DFT results

[rVV10] PbHgS2 in Amm2, no. 38, lattice fixed to that of PbSnS2: lowest optical phonon at the zone centre (negative if imaginary) = -61.04 cm⁻¹
[PET-MAD-S 1.6 (machine-learned potential)] ordered In0.2Ga0.6Al0.2As0.4Sb0.6 in Cm, no. 8, pressure: 3 GPa: lowest optical phonon at the zone centre (negative if imaginary) = 39.48 cm⁻¹
[DFT (r2SCAN)] BaLaAg2Sb2 in P-3m1, on the lattice of BaLaPd2Sb2: phonon-limited resistivity at 300 K = 112 μΩ cm
[DFT (r2SCAN)] TaVIr6Al4 in I4/mmm, no. 139, [001] axis strained uniaxially by +2.4%: volume = 14 Å³/atom
[DFT (PBEsol)] Zn4CdS5 in I-4m2: static dielectric constant = 9
[hybrid DFT (HSE06)] ordered In0.25Al0.75Sb0.5P0.5 in P3m1, no. 156, [1-100] axis strained uniaxially by +1%: computed band gap = 0.7 eV
[DFT (PBEsol)] Sr2N2Cl in C2/c, no. 15: mean distance from the Sr site to its 5 nearest neighbours = 2.604 Å
[vdW-DF3-opt1] WPtHg in P4/nmm: volume = 17 Å³/atom
[DFT (PBEsol)] ordered AlP0.5As0.5 in Pmc21, no. 26, +1.5% strain along the [100] axis, no transverse cell relaxation: computed band gap = 1.6 eV
[HISS+SOC] Cs2SnCl2I2 in I4/mmm, no. 139 (remark: without LO-TO splitting): highest zone-center phonon frequency = 112 cm-1
[r²SCAN0] Sr5Bi2O2 in P4/mmm, no. 123: volume = 29 Å³/atom
[DFT (PBEsol)] MgTiIrGa in F-43m, no. 216: computed smallest direct gap = 1.174 eV
[DFT (PBEsol)] AuMg5 in P-62m, no. 189 (remark: without LO-TO splitting): highest zone-center phonon frequency = 294 cm-1
[MS-PBEl] Cu2CdGeS2Se2 in C2, no. 5: hole mass (harmonic mean over directions) = 0.222 m_e
[SCAN+rVV10] Mn2B2Si in Cmmm, no. 65, (001) biaxial strain, ε = -1.6%: volume = 8 Å³/atom
[DFT (PBEsol)] Cd5PbSSe5 in R3, no. 146: bulk modulus = 48 GPa
[DFT (PBEsol)] InAlO3 in R32, no. 155 (remark: without LO-TO splitting): highest zone-center phonon frequency = 667 cm-1
[rVV10] Ti4SnS5Se5 in P3m1, no. 156: formation energy = -1.1 eV/atom
[DFT-LDA] ordered In0.75Al0.25P0.25As0.75 in R3m, no. 160, [1-100] axis strained uniaxially by -1.5% (remark: doubtful: the gap is so narrow that the bands may be crossed or inverted): computed band gap = 0.1 eV
[SevenNet-0+D3(BJ) (machine-learned potential)] LaSnN2I in P21/m, no. 11, pressure: 2 GPa (remark: doubtful: it relaxed to a cell whose proportions differ from the given one's by over 8%): lowest optical phonon at the zone centre (negative if imaginary) = 48.30 cm⁻¹
[HSE12] Zr6PtIn in Pm-3 (remark: without LO-TO splitting): highest zone-center phonon frequency = 256 cm-1
[HISS] B2GaAl2N5 in I-4m2, no. 119: computed band gap = 4.6 eV
[DFT-LDA] barium aluminum tantalate (Ba2AlTaO6) in Fm-3m, no. 225: Poisson's ratio (Hill average) = 0.242, longitudinal speed of sound in a polycrystal = 6.647 km/s, transverse speed of sound in a polycrystal = 3.875 km/s, elastic Debye temperature = 555.5 K
[hybrid DFT (HSE06)] CdP2 in Pna21, +2.4% biaxial strain in the (001) plane, other dimensions held: computed band gap = 2.1 eV; vs expt.: unstrained CdP2 (P43212): band gap = 2.02 eV (single crystal, 293 K)